Calculated properties

Q: What does r²SCAN give for Ti6Mn5Al (Immm)?
A: The calculated band gap E_g is 0.00 eV.

As measured, C30H12O4 (P-1) has an optical gap of 2.2 eV (film, UV-vis absorption onset).
Task: estimate the rVV10 result for C30H12O4 (P-1).
Answer: calculated band gap E_g 1.38 eV

Task: estimate the CAM-B3LYP result for In2AlPAs2 (Pm).
Answer: calculated band gap E_g 3.66 eV

Task: estimate the HSE result for RbInBiH (P3m1) (on the lattice of CsInBiH).
Answer: calculated band gap E_g 0.34 eV

Q: What does r2SCAN+D4 give for In2BiS (R-3m)?
A: The calculated band gap E_g is 0.00 eV.

Task: estimate the r²SCAN result for LuLi6Se8 (Fm-3m).
Answer: calculated band gap E_g 0.00 eV

Task: estimate the GW (G0W0@r2SCAN) result for K2TeBrCl5 (I4mm) (uniaxially strained by +2.4% along [100], zero transverse strain).
Answer: calculated band gap E_g 4.03 eV

Q: What does AM05 give for LiCrS2 (C2/m) (at 3 GPa)?
A: The calculated band gap E_g is 0.57 eV.

Q: What does GGA-PBEsol give for Zr3CuAs (Cmcm)?
A: The calculated band gap E_g is 0.00 eV.

Task: estimate the SOGGA11 result for Rh4NiAgAl6 (C2/m).
Answer: calculated band gap E_g 0.00 eV

Q: What does GGA-PBEsol give for Ni3CuAl4 (P2/m)?
A: The calculated band gap E_g is 0.00 eV.

Q: What does r²SCAN give for RuCoNi2Al4 (Amm2)?
A: The calculated band gap E_g is 0.00 eV.

Q: What does r²SCAN give for IrN2 (P21/c) (-1% [010] uniaxial strain)?
A: The calculated band gap E_g is 0.39 eV.

As measured, VN (NaCl type, Fm-3m) at ambient pressure has a band gap of 0 eV (a metal, no gap).
Task: estimate the GGA-PBEsol result for rock-salt VN (Fm-3m) (at 16 GPa).
Answer: calculated band gap E_g 0.00 eV

Q: What does GGA-PBEsol give for Hg2Cd2STe3 (Pmmm)?
A: The calculated band gap E_g is 0.00 eV.

Task: estimate the HSE result for Sc3Ru2Ga (P4/mmm) (-2% equibiaxial strain in (001)).
Answer: calculated band gap E_g 0.00 eV